Simulation summary

## pyrite-type germania
PBE results
cell length a: 4.766 Å

## cobalt metastannate (space group No. 148)
PBE results
remark: doubtful
density of electronic states g(E) within roughly 0.4 eV on either side of the Fermi level: 0.240 states/eV per atom
spin polarisation near the Fermi level: -96.69 %

## lithium iron(III) oxide (001) surface (space group No. 141), 4.1-Å-thick slab
PBEsol results
surface energy σ: 0.74 J/m^2

## IrAl2 (space group P4/mmm), Sn substituting for Al, 1 in 16
rev-vdW-DF2 results
substitutional energy: 1.11 eV

## Mg4SiGe (101) surface (space group No. 123), 10.9-Å-thick slab
r²SCAN results
calculated minimum direct energy gap: 0.804 eV

## ZnCdO2 (space group P4/mmm)
PBE+D4 results
remark: doubtful: the cell and its end members may not have kept one structure
mixing energy relative to CdO and ZnO in the Fm-3m structure: 106.5 meV per atom

## titanium tribromide, isolated sheet
r²SCAN results
remark: doubtful
density of electronic states g(E) within roughly 0.4 eV on either side of the Fermi level: 0.386 states/eV per atom
spin polarisation near the Fermi level: 99.82 %

## In2GaSe3 (space group No. 8), isolated sheet, 2-layer
HSE06@PBE results
IP: 5.94 eV

## Mg6HgSn (space group No. 123), V_Sn^{0} center, 32-atom cell, chemical potentials of the pure elements
PBE results
remark: doubtful
defect formation enthalpy ΔHf: 1.46 eV

## TiCuSb (11-20) surface (space group No. 194), 9.0-Å-thick slab
PBEsol results
WF: 4.10 eV

## Ga2PN (space group No. 12)
PBEsol results
remark: doubtful: it relaxed to a cell whose proportions differ from the given one's by over 8%
mean atomic volume: 15.5 Å^3/atom

## HAlO2, sheet
PBEsol results
mean in-plane stiffness (2D Young's modulus): 174.8 N/m

## Be12Ti (space group No. 139)
LAK results
density of electronic states g(E) within roughly 0.4 eV on either side of the Fermi level: 0.199 states/eV per atom

## magnesium telluride, (001)-oriented film, roughly 12 angstroms thick
r2SCAN+SOC results
IP: 5.09 eV

## collapsed tetragonal CaFe2As2 (space group I4/mmm), (101) surface, 11.0 Å film
PBEsol results
remark: doubtful
WF: 4.63 eV
measured: CaFe2As2 (122-type iron arsenide, I4/mmm): work function 2.7 eV ((001) face, photoemission spectroscopy)

## VMo2GeSi5 (010) surface (space group No. 8), 6.8-Å-thick slab
PBEsol results
calculated band gap Eg: 0.00 eV

## CdSnPSb (space group R3m), (11-20) surface, 8.7 Å film
PET-OMat-S+D3(BJ) (machine-learned potential) results
surface energy σ: 0.61 J/m^2

## α-cristobalite silica (001) surface, 7.0-Å-thick slab
r2SCAN+D4 results
remark: doubtful: it includes the strain energy of another functional's geometry
surface energy σ: 2.25 J/m^2
measured: SiO2 (amorphous): mean surface energy 0.27 J/m² (surface enthalpy)

## iron oxychloride (space group No. 13), S_Cl center, substitution level 1/12
rVV10 results
cell length a: 3.409 Å
b: 7.779 Å
lattice constant c: 4.946 Å
average of the 2 shortest interatomic distances from the doping site: 2.157 Å
volume change per atom: -1.087 %

## Co3Al4 (space group Cm), (010) surface, 4.1 Å film
LDA results
WF: 4.20 eV

## fcc Ir (space group Fm-3m), (110) surface, 5.5 Å film
MEAM (force field) results
surface energy σ: 3.06 J/m^2

## InGa2AlSb4 (11-20) surface (space group No. 160), 11.0-Å-thick slab
PBE+D3(BJ) results
calculated band gap Eg: 0.59 eV

## ZrSnO4 (space group I41/amd), (001) surface, 6.9 Å film
PBE results
⟨dNN⟩: 2.036 Å
separation of the film's two opposite outermost atomic planes: 5.511 Å
minimum interatomic distance: 1.949 Å

## LiSbF2Br2 (space group Pmn21), (100) surface, 7.8 Å film
PBE0@PBE results
calculated band gap Eg: 4.86 eV